According to r2SCAN meta-GGA, a mercury atom occupying a zinc lattice site (site 1 of 2) in CdZn₂S₃ (space group R3m) (1 out of 8) has a lattice parameter a of 3.942 Å, a cell length c of 29.33 Å, an average distance from the impurity site to the 4 nearest atoms of 2.536 Å and a relative change in mean atomic volume of 2.413 %. According to r2SCAN meta-GGA, Y₈GeP₃Se₄ (space group R3̄m) has a lattice parameter a of 8.107 Å and a cell length c of 20.10 Å. At the HSE06 hybrid DFT level, Sr₂PdO₄ (space group Pbam) shows a lattice parameter a of 6.078 Å, a b-axis lattice constant of 9.862 Å, a cell length c of 3.281 Å, a density of 5.837 g/cm^3, a mean nearest-neighbour distance of 2.144 Å and a shortest interatomic distance d_min of 1.999 Å. At the r2SCAN meta-GGA level, LaRhGa (space group P6̄2m) shows a lattice parameter a of 7.232 Å, a cell length c of 4.134 Å, a density of 8.289 g/cm^3, a mean nearest-neighbour distance of 2.813 Å and a shortest interatomic distance d_min of 2.651 Å. According to r2SCAN meta-GGA, ScZr₁₂Al₃ (space group P4/mmm) has a lattice parameter a of 4.422 Å and a cell length c of 17.70 Å. According to r2SCAN meta-GGA, CaTi₂O₄ (space group Cmcm) has a lattice parameter a of 3.071 Å, a b-axis lattice constant of 9.703 Å and a cell length c of 10.03 Å. Measurements on it find a = 3.136, b = 9.727, c = 9.976 Å (diffraction, on the paper's own axes). According to r2SCAN meta-GGA, La₄Pt (space group I4/m) has a lattice parameter a of 9.298 Å and a cell length c of 3.792 Å. According to DFT (PBEsol), a platinum atom occupying a cobalt lattice site (site 2 of 3) in Co₃Cu₄Al (space group P3m1) (Pt doping level: 8.33%) has a lattice parameter a of 2.552 Å, a cell length c of 16.45 Å, an average distance from the impurity site to the 12 nearest atoms of 2.545 Å and a relative change in mean atomic volume of 1.661 %. At the r2SCAN meta-GGA level, M-type LuTaO₄ shows a lattice parameter a of 6.917 Å, a b-axis lattice constant of 10.83 Å and a cell length c of 5.025 Å. At the r2SCAN meta-GGA level, a cesium atom occupying a barium lattice site in Ba₂Sc₂O₅ (space group Pbam) (1 out of 8) shows a lattice parameter a of 6.003 Å, a b-axis lattice constant of 11.92 Å, a cell length c of 4.003 Å, an average distance from the impurity site to the 8 nearest atoms of 2.999 Å and a relative change in mean atomic volume of 1.753 %. At the DFT (PBEsol) level, Cs3Li3As2 (space group R-3m) shows a lattice parameter a of 6.415 Å and a cell length c of 22.23 Å. At the r2SCAN meta-GGA level, LaY₂Ga₂ (space group Fmmm) shows a lattice parameter a of 6.556 Å, a b-axis lattice constant of 6.558 Å, a cell length c of 12.80 Å, a density of 5.504 g/cm^3, a mean nearest-neighbour distance of 2.902 Å and an average distance d_avg from Y to the 8 nearest atoms of 3.160 Å. According to r2SCAN meta-GGA, YbBr₂ (space group Pbcn) (remark: doubtful) has a lattice parameter a of 6.605 Å, a b-axis lattice constant of 8.157 Å and a cell length c of 7.269 Å. Measurements on it find a = 6.677, b = 8.167, c = 7.319 Å (single crystal, 293 K, single-crystal X-ray diffraction, on the paper's own axes). At the r2SCAN meta-GGA level, La8AsSe4S3 (space group R-3m) shows a lattice parameter a of 8.512 Å and a cell length c of 21.07 Å. At the DFT (PBEsol) level, Au₂C₃S₃ (space group P1̄) shows a lattice parameter a of 4.345 Å, a b-axis lattice constant of 8.365 Å, a cell length c of 8.937 Å, a density of 6.290 g/cm^3, a mean nearest-neighbour distance of 1.778 Å and an average nearest-neighbor distance for sulfur atoms of 1.768 Å. According to r2SCAN meta-GGA, a zinc atom occupying a sodium lattice site in NaBeAs (space group P6₃/mmc) (1 out of 8) has a lattice parameter a of 3.805 Å, a cell length c of 8.788 Å, an average distance from the impurity site to the 12 nearest atoms of 3.066 Å and a relative change in mean atomic volume of -1.606 %. According to r2SCAN meta-GGA, Ta5In (space group C2/m) has a lattice parameter a of 4.699 Å, a b-axis lattice constant of 13.76 Å and a cell length c of 3.426 Å. According to r2SCAN meta-GGA, CsRbAgSb (space group P21/m) has a lattice parameter a of 6.760 Å, a b-axis lattice constant of 6.645 Å and a cell length c of 7.467 Å. At the r2SCAN meta-GGA level, C substituting for P (site 1 of 2) in La4SbP2Se (space group P2/m) (1 in 8) shows a lattice parameter a of 7.524 Å, a b-axis lattice constant of 4.345 Å, a cell length c of 7.640 Å, an average distance from the impurity site to the 6 nearest atoms of 2.833 Å and a relative change in mean atomic volume of -1.139 %. According to r2SCAN meta-GGA, K₂ZnO₂ (space group Ibam) has a lattice parameter a of 5.953 Å, a b-axis lattice constant of 10.44 Å and a cell length c of 5.373 Å. At the r2SCAN meta-GGA level, Ga2Al3P3Sb2 (space group Imm2) shows a lattice parameter a of 4.058 Å, a b-axis lattice constant of 20.28 Å and a cell length c of 5.741 Å. At the r2SCAN meta-GGA level, a silicon atom occupying an iridium lattice site in MoIr₃ (space group P6₃/mmc) (1 out of 18) shows a lattice parameter a of 5.495 Å, a cell length c of 4.387 Å, an average distance from the impurity site to the 12 nearest atoms of 2.722 Å and a relative change in mean atomic volume of -0.250 %. At the r2SCAN meta-GGA level, Pd₅ZnP (space group P4/mmm) shows a lattice parameter a of 3.889 Å and a cell length c of 6.812 Å. At the r2SCAN meta-GGA level, Co₂Pd₃Ni (space group P3m1) shows a lattice parameter a of 2.654 Å, a cell length c of 12.79 Å, a density of 10.55 g/cm^3, a mean nearest-neighbour distance of 2.528 Å and a shortest interatomic distance d_min of 2.419 Å. At the DFT (PBEsol) level, a thin (101̄0)-oriented layer of Ca₃Mg₃In₂Ga (ca. 14 Å thick, in the ordered crystal's own setting) shows a lattice parameter a of 4.241 Å, a b-axis lattice constant of 7.925 Å, a mean nearest-neighbour distance of 2.988 Å and a geometric thickness (center to center of the outermost atoms) of 12.22 Å. At the r2SCAN meta-GGA level, a lead atom occupying a gallium lattice site in Ga₆Ge₅ (space group R3̄c) (1 out of 36) shows a lattice parameter a of 11.57 Å, a cell length c of 11.61 Å, an average distance from the impurity site to the 5 nearest atoms of 2.855 Å and a relative change in mean atomic volume of 1.413 %. According to r2SCAN meta-GGA, TiAuIn (space group Cmcm) has a lattice parameter a of 4.656 Å, a b-axis lattice constant of 8.059 Å, a cell length c of 5.898 Å, a density of 10.79 g/cm^3, a mean nearest-neighbour distance of 2.774 Å and an average distance d_avg from In to the 11 nearest atoms of 2.941 Å. According to DFT (PBEsol), a gold atom occupying a rhodium lattice site (next to 5 Pt and 7 Rh) in Rh₇Pt₅ (space group C2/m) (1 out of 21) has a lattice parameter a of 11.55 Å, a b-axis lattice constant of 3.838 Å, a cell length c of 8.615 Å, an average distance from the impurity site to the 12 nearest atoms of 2.745 Å and a relative change in mean atomic volume of 0.678 %. According to DFT (PBEsol), FePt₂ (space group I4/mmm) has a lattice parameter a of 2.722 Å, a cell length c of 11.30 Å, a density of 17.69 g/cm^3, a mean nearest-neighbour distance of 2.621 Å and a shortest interatomic distance d_min of 2.621 Å. According to r2SCAN meta-GGA, ordered Sc₁.₅In₀.₅N (space group P6₃/mmc) has a lattice parameter a of 3.236 Å and a cell length c of 20.04 Å. At the r2SCAN meta-GGA level, Ta₂Si (space group Pnma) shows a lattice parameter a of 6.720 Å, a b-axis lattice constant of 3.493 Å, a cell length c of 8.298 Å, a density of 13.30 g/cm^3, a mean nearest-neighbour distance of 2.570 Å and a shortest interatomic distance d_min of 2.537 Å. In experiments on Ta2Si (tetragonal, I4/mcm), the density is 13.54 g/cm³ (theoretical density). At the r2SCAN meta-GGA level, Sr substituting for K in CsKO2 (space group C2/c) (1 in 8) shows a lattice parameter a of 7.247 Å, a b-axis lattice constant of 7.672 Å, a cell length c of 6.977 Å, an average distance from the impurity site to the 4 nearest atoms of 2.468 Å and a relative change in mean atomic volume of 4.642 %.